monoclinic CuP2 (No. 14), (001)-oriented surface, t_film = 13.9 Å by GLLB-SC -> computed bandgap 0.35 eV; vs experiment: bulk CuP2 (P21/c): band gap 1.55 eV (optical absorption edge at room temperature)
tetragonal Mg6HgSn (No. 123), Ga substitutional on Sn, on 1 of 4 sublattice sites by PBE -> density of electronic states g(E) within roughly 0.4 eV on either side of the Fermi level 0.399 states/eV per atom
hexagonal HfMoN2 (No. 187), (11-20)-oriented surface, t_film = 4.4 Å by PBE -> work function Φ 3.92 eV
orthorhombic Pd5PtGe3 (No. 38), (010)-oriented surface, t_film = 11.5 Å by PBEsol -> density of electronic states g(E) within roughly 0.2 eV on either side of the Fermi level 0.297 states/eV per atom